First-principles data

At the DFT (r2SCAN) level, the (100) AgCuIn2S4 surface (I-4) (d_slab = 8.4 Å) shows a conduction band minimum below the vacuum level of 4.18 eV.

At the optB88-vdW level, WMo2S2Se4 (Cm) shows a calculated direct band gap of 1.208 eV.

According to DFT-PBE, the (110) surface of PtNiGa2 (P4/mmm) (8.5 Å film) (remark: doubtful) has an electronic DOS in a window of about ±0.2 eV centered on the Fermi energy of 0.497 states/eV per atom.

According to DFT-PBEsol, the (11-20) AgIn surface (P-6m2) (d_slab = 7.9 Å) has a WF of 4.11 eV.

According to DFT-PBEsol, a Zr-for-Ti substitution in TiSnO4 (Cmmm) (1/4 substitution) has a ΔE_sub of -0.95 eV.

According to DFT (r2SCAN), a neutral vacancy on the N sublattice in Nb2CN (Imm2) (32 atoms per supercell) has an electronic DOS in a window of about ±0.4 eV centered on the Fermi energy of 0.465 states/eV per atom.

At the rigid-ion Morse (force field) level, magnesium titanate (C2/m) shows a V/N of 11.4 Å3/atom. In the lab, MgTiO3 (R-3) shows a volume of 10.25 Å³/atom (diffraction).

At the DFT-PBE level, the (100) Ag2NiSn surface (P4/nmm) (d_slab = 4.2 Å) (remark: doubtful: it includes the strain energy of another functional's geometry) shows a surface energy γ of 0.79 J/m^2.

At the DFT-PBE level, TiV4Si3 (I4/mcm) shows a unit-cell parameter a of 9.540 angstrom, a c-axis length of 4.719 angstrom, a density of 5.195 g/cc, a nearest-neighbor distance averaged over all atoms of 2.467 angstrom and a minimum nearest-neighbour distance of 2.360 angstrom.

According to DFT (r2SCAN), a neutral vacancy on the O sublattice (next to 1 Hf) in ordered PbHf0.5Ti0.5O3 (I4mm) (30 atoms per supercell, pure elements as reference) (remark: doubtful: it includes the strain energy of another functional's geometry) has an E_form of 5.36 eV.

According to DFT-PBE, a Ru-for-Nb substitution in R-niobium pentoxide (x_Ru = 12.5%) (remark: doubtful) has a calculated widest band gap in the vicinity of the Fermi level of 0.450 eV. In experiments on undoped Nb2O5 (amorphous), the band gap is 3.4 eV.

At the SevenNet-0 (machine-learned potential) level, a neutral vacancy on the W sublattice (site 3 of 6) in W6MoN7 (Cm) (42 atoms per supercell, pure elements as reference) shows an E_form of -0.48 eV.